Simulation summary

Pd3Ni4Ge4Si (Fmm2), In_{Pd} (site 1 of 2), 1 in 6; r2SCAN; lattice parameter along the a axis: 7.621 Å; lattice constant b: 7.607 Å; c-axis length: 11.75 Å; average bond length at the dopant site (9 nearest neighbors): 2.722 Å; ΔV_atom/V_atom: 3.338 %
SnSi2Ge3 (P1); PET-OMat-S (machine-learned potential); mean atomic volume: 24.3 Å^3/atom
(010) W2Si3Ge surface (Amm2), 4.6 Å film; optB86b-vdW (remark: doubtful: it includes the strain energy of another functional's geometry); surface energy γ: 2.31 J m-2
hexagonal FeTe (P63/mmc); r2SCAN; near-Fermi-level density of states (DOS, window half-width ≈ 0.4 eV): 0.809 states/eV per atom; spin polarisation near the Fermi level: -37.72 %; highest spin moment of any atom: 2.215 μ_B; vs measured: FeTe (P4/nmm): ordered moment 2.3 μB (for Fe, approximate)
lautite (CuAsS), P_{As}, 25% P; rev-vdW-DF2; near-Fermi-level density of states (DOS, window half-width ≈ 0.4 eV): 0.119 states/eV per atom
YCuTe2 (P3m1), (11-20) surface, 8.6 Å film; PBEsol; surface energy γ: 0.55 J m-2
ε-FeSi-type NiSi; PET-OMat-S (machine-learned potential); formation enthalpy: -0.40 eV per atom; vs measured: NiSi (Pnma): formation enthalpy -86.3 kJ/mol
Si3CGe2 (I-4m2); MACE-MPA-0 (machine-learned potential) (remark: doubtful: it relaxed to a cell whose proportions differ from the given one's by over 8%); formation enthalpy: 0.25 eV per atom